alpha-Eu2Mo3O12: calculated and measured properties

### Volume
| source | value | notes |
|---|---|---|
| measured | 13.86 Å³/atom | 300 K, diffraction |
| r2SCAN+U | 13.86 Å³/atom | calculated |
| DFT-r2SCAN | 13.92 Å³/atom | calculated |